Y2NiCuC in P4/mmm / r²SCAN / Drude plasma energy ħΩ_p: 4.50 eV / root mean square (RMS) electron velocity on the Fermi surface: 4.87 ×10⁵ m/s / ρ_0 × λ: 12.4 ×10⁻¹⁶ Ω m² / lowest plasma frequency ω_p: 3.84 eV / maximum plasma frequency: 5.59 eV / resistivity × MFP along the best axis: 8.26 ×10⁻¹⁶ Ω m²
AgAu in I41/amd, No. 141 / r²SCAN / Drude plasma energy ħΩ_p: 8.38 eV / root mean square (RMS) electron velocity on the Fermi surface: 13.5 ×10⁵ m/s / ρ_0 × λ: 9.66 ×10⁻¹⁶ Ω m² / lowest plasma frequency ω_p: 8.11 eV / maximum plasma frequency: 8.90 eV / resistivity × MFP along the best axis: 8.45 ×10⁻¹⁶ Ω m²; vs experiment: Au0.5Ag0.5 (alloy, Fm-3m): plasma energy 9.02 eV (film, Drude term of a Drude plus two-critical-point model)
Sc4Zr in I4/m, No. 87 / r²SCAN / Drude plasma energy ħΩ_p: 2.49 eV / root mean square (RMS) electron velocity on the Fermi surface: 2.15 ×10⁵ m/s / ρ_0 × λ: 18.3 ×10⁻¹⁶ Ω m² / lowest plasma frequency ω_p: 2.35 eV / maximum plasma frequency: 2.77 eV / resistivity × MFP along the best axis: 14.4 ×10⁻¹⁶ Ω m²
BaCoIrAs2 in I-4m2 / r²SCAN / Drude plasma energy ħΩ_p: 3.32 eV / root mean square (RMS) electron velocity on the Fermi surface: 3.98 ×10⁵ m/s / ρ_0 × λ: 20.0 ×10⁻¹⁶ Ω m² / lowest plasma frequency ω_p: 2.50 eV / maximum plasma frequency: 3.66 eV / resistivity × MFP along the best axis: 16.5 ×10⁻¹⁶ Ω m²
YbRu3B2 in P6/mmm, No. 191 / r²SCAN / Drude plasma energy ħΩ_p: 4.11 eV / root mean square (RMS) electron velocity on the Fermi surface: 3.02 ×10⁵ m/s / ρ_0 × λ: 10.4 ×10⁻¹⁶ Ω m² / lowest plasma frequency ω_p: 3.82 eV / maximum plasma frequency: 4.64 eV / resistivity × MFP along the best axis: 9.27 ×10⁻¹⁶ Ω m²
Sc6PtP2S3 in C2/m, No. 12 / r²SCAN / Drude plasma energy ħΩ_p: 2.81 eV / root mean square (RMS) electron velocity on the Fermi surface: 3.49 ×10⁵ m/s / ρ_0 × λ: 23.4 ×10⁻¹⁶ Ω m² / lowest plasma frequency ω_p: 2.06 eV / maximum plasma frequency: 3.32 eV / resistivity × MFP along the best axis: 18.4 ×10⁻¹⁶ Ω m²
VMoFe2 in P4/mmm, No. 123 / r²SCAN / Drude plasma energy ħΩ_p: 4.82 eV / root mean square (RMS) electron velocity on the Fermi surface: 4.46 ×10⁵ m/s / ρ_0 × λ: 10.4 ×10⁻¹⁶ Ω m² / lowest plasma frequency ω_p: 4.36 eV / maximum plasma frequency: 5.04 eV / resistivity × MFP along the best axis: 9.63 ×10⁻¹⁶ Ω m²
Zr2AuGe2 in P4/mbm, No. 127 / r²SCAN / Drude plasma energy ħΩ_p: 2.71 eV / root mean square (RMS) electron velocity on the Fermi surface: 3.99 ×10⁵ m/s / ρ_0 × λ: 28.5 ×10⁻¹⁶ Ω m² / lowest plasma frequency ω_p: 2.04 eV / maximum plasma frequency: 3.70 eV / resistivity × MFP along the best axis: 16.0 ×10⁻¹⁶ Ω m²
Mn2FeCuN in P4/mmm / r²SCAN / Drude plasma energy ħΩ_p: 3.28 eV / root mean square (RMS) electron velocity on the Fermi surface: 3.25 ×10⁵ m/s / ρ_0 × λ: 17.9 ×10⁻¹⁶ Ω m² / lowest plasma frequency ω_p: 3.23 eV / maximum plasma frequency: 3.38 eV / resistivity × MFP along the best axis: 15.2 ×10⁻¹⁶ Ω m²
Zr3PdIn4 in P4/mmm, No. 123 / r²SCAN / Drude plasma energy ħΩ_p: 4.20 eV / root mean square (RMS) electron velocity on the Fermi surface: 5.60 ×10⁵ m/s / ρ_0 × λ: 16.2 ×10⁻¹⁶ Ω m² / lowest plasma frequency ω_p: 3.58 eV / maximum plasma frequency: 4.49 eV / resistivity × MFP along the best axis: 14.1 ×10⁻¹⁶ Ω m²
Na4AuSn in Fmmm / r²SCAN / Drude plasma energy ħΩ_p: 3.31 eV / root mean square (RMS) electron velocity on the Fermi surface: 5.31 ×10⁵ m/s / ρ_0 × λ: 26.2 ×10⁻¹⁶ Ω m² / lowest plasma frequency ω_p: 2.40 eV / maximum plasma frequency: 4.39 eV / resistivity × MFP along the best axis: 16.3 ×10⁻¹⁶ Ω m²
Yb4Mn2Sn5 in C2/m, No. 12 / r²SCAN / Drude plasma energy ħΩ_p: 1.61 eV / root mean square (RMS) electron velocity on the Fermi surface: 1.93 ×10⁵ m/s / ρ_0 × λ: 40.3 ×10⁻¹⁶ Ω m² / lowest plasma frequency ω_p: 1.05 eV / maximum plasma frequency: 2.03 eV / resistivity × MFP along the best axis: 27.7 ×10⁻¹⁶ Ω m²